Crystal; Symmetry; Case; Method; Remark; Calculated Eg [eV]; observed
InGa₂Bi₃; I-4m2; on the lattice of InGa2Sb3; HISS; -; 0.00; -
Ta₃PtN; Pmmm; -; HSE06; -; 0.00; -
SnCl₄; I-42m; -; rVV10; -; 2.65; -
Ba₂BiNbO₆; R-3; +2% biaxial strain in the (0001) plane; HISS; -; 3.66; Ba2BiNbO6 (double perovskite, R-3): band gap = 2.8 eV (film, 300 K, UV-vis-NIR absorption)
MgCd3Se4; Pmm2; -; LDA+SOC; -; 0.61; -
FrAuS; Cmcm; -; HSE06; -; 2.24; -
Ti₃Cu₂; I4/mmm; -; LDA; -; 0.00; -
Pt2Pd2Mg; Immm; on the lattice of Pt2Pd2Zn; r²SCAN+D3(BJ); -; 0.00; -
Ga₆AlSb₇; I-4m2; -; LDA; doubtful: the gap is so narrow that the bands may be crossed or inverted; 0.03; -
ScGaAl2N4; P-42m; +0.5% biaxial strain in the (001) plane; PBEsol; -; 2.94; -
K₃LuBi₂O₈; P-3m1; -; HSE06; -; 3.04; -
Cs2PdH6; Fm-3m; -; PBEsol+DMFT; -; 3.35; -
Al5In3; Amm2; -; HSE06; -; 0.00; -
SrCa₃Ga₂; P4mm; -; OFR2; -; 0.00; -
Ca₆ZrSe₈; Fm-3m; -1.2% biaxial strain in the (111) plane; HISS; -; 2.86; -
LaPbSbO₆; P312; +2% biaxial strain in the (11-20) plane; HSE06; -; 3.64; -
LaNiSb; P6₃/mmc; -; WC; -; 0.00; -
Ca₃AlO₄F; I4/mcm; on the lattice of Sr3AlO4F; AK13; -; 5.20; -
Ti₂TaS₅Se; P3m1; at 3 GPa; HISS; -; 0.00; -
BaSrCa4P4; C2/m; -; rSCAN; -; 1.87; -
cinnabar (HgS); -; -; HSE06+D3(BJ); -; 2.08; band gap = 2.1 eV (red HgS)
SnCo₃Ge₂; P6/mmm; -; r²SCAN+SOC; -; 0.00; -
GeSi₂; P-3m1; -0.5% biaxial strain in the (0001) plane; HSE06; -; 1.07; -
CaAuLi; Imm2; at 1.5 GPa; HSE06; -; 0.00; CaAuLi (Pnma) at ambient pressure: band gap = 0 eV (metallic, no gap)